Simulation summary

formula, symmetry, system, theory, remark, result, observed
FeIr2Pd, R-3m, "(11-20) surface, 4.0 Å film", GGA-PBEsol, -, work function Φ 4.75 eV, -
YRhPO, P4/nmm, "(101) surface, 10.5 Å film", GGA-PBEsol, -, surface energy 1.19 J/m2, -
(10-11)-oriented TaNb6Co6 surface, R-3m, film thickness 12.6 Å, HSE, -, DOS near E_F (about ±0.2 eV) 0.803 states/eV per atom, -
Y3C, Immm, "Ca_Y (site 1 of 2), 1 in every 27 substituted", SevenNet-0 (machine-learned potential), -, energy of substitution 0.58 eV, -
MoTlOCl4, -, ultrathin sheet, GGA-PBEsol, -, ionisation energy 5.91 eV, -
La2FeCoCGe2, Cm, "(010) surface, 8.0 Å film", HSE, -, work function Φ 3.81 eV, -
Cs2PtCl2Br2, Pmm2, "Te_Br, 1 in every 8 substituted", r²SCAN, -, total spin magnetic moment of the cell 1 Bohr magnetons; largest atomic spin magnetic moment 0.337 Bohr magnetons, -
(110)-oriented PdAuIn2 surface, P4/mmm, film thickness 9.4 Å, GGA-PBEsol, -, DOS near E_F (about ±0.2 eV) 0.378 states/eV per atom, -
BiAs3, R-3m, -, GGA-PBEsol, -, atomic volume 25.3 Å3/atom, -
Mn2Fe2Ni3, I4mm, -, r²SCAN, doubtful: it includes the strain energy of another functional's geometry, ΔE_f 0.17 eV/atom, -
(001)-oriented Au3Cu surface, Pmmn, film thickness 9.8 Å, HSE12s, -, calculated band gap E_g 0.00 eV, "bulk Au3Cu (ordered L1_2, Pm-3m): band gap = 0 eV (metallic, no gap)"
Mg4Bi3, I-43d, "Ag_Mg, 6.25% Ag-doped", HSE, -, DOS near E_F (about ±0.4 eV) 0.205 states/eV per atom, -
Hf2ZrC2N, P-3m1, "(11-20) surface, 8.1 Å film", GGA-PBEsol, -, DOS near E_F (about ±0.2 eV) 0.275 states/eV per atom, -
In2Al2P3As, P3m1, "neutral Al vacancy (next to 1 As and 3 P), 32-atom cell", DD-r²SCANH, "doubtful: the moment doesn't fit the electron count, so bands are partly filled on this k-mesh", calculated widest DOS gap near the Fermi level E_F 0.768 eV; calculated energy separation between the highest filled and lowest empty states 0.000 eV; total spin magnetic moment of the cell 2 Bohr magnetons; largest atomic spin magnetic moment 0.280 Bohr magnetons, -
Nb4SiC2P, P-6m2, "Sn_Si, 1 in every 4 substituted", HLE17, -, DOS near E_F (about ±0.4 eV) 0.423 states/eV per atom, -
Ba2MgAsSb, -, "thin film exposing the (100) face, thickness: approx. 10 Å, indexing: ordered cell, substitution: Ca for outermost Ba", GGA-PBEsol, -, mean nearest-neighbour distance 2.896 Å; thickness d from the bottommost to the topmost atom 7.494 Å; nearest-neighbour separation between a substitutional atom and the host film 2.870 Å, -
(10-10)-oriented Ca3PtGa3Sn2 surface, P-62m, film thickness 12.5 Å, r²SCAN+SOC, -, work function Φ 3.31 eV, -
Cd2ZnSSe2, Pm, "Te_Se (site 3 of 4), 1 in every 8 substituted", GGA-PBEsol, -, energy of substitution 0.61 eV, -
Ti2CrZn, P4/mmm, -, r²SCAN+rVV10, -, DOS near E_F (about ±0.2 eV) 0.913 states/eV per atom; average Fermi velocity 2.856 10⁵ m/s, -
ZrFe6P4, P-6m2, "V_Fe⁰ (4-fold site), supercell of 33 atoms", HISS, -, DOS near E_F (about ±0.4 eV) 0.191 states/eV per atom, -
(100)-oriented TlSbF6 surface, C2/m, film thickness 3.8 Å, GGA-PBEsol, -, electron affinity χ 4.10 eV, -
HfSe3, -, "I_Se (3-fold site) in a sheet, 1 in every 48 substituted", r²SCAN+D3(BJ)-ATM, doubtful: it includes the strain energy of another functional's geometry, energy of substitution 0.30 eV, -
Ta2CrB2, P4/mbm, -, r²SCAN, -, cell length a 5.917 Å; c-axis length 3.222 Å, "a = 5.905, c = 3.231 Å (powder, experimental cell quoted from ICSD 613557)"
(001)-oriented Ag2S surface, P212121, film thickness 10.6 Å, PET-OMAD-S (machine-learned potential), -, surface energy 0.41 J/m2, -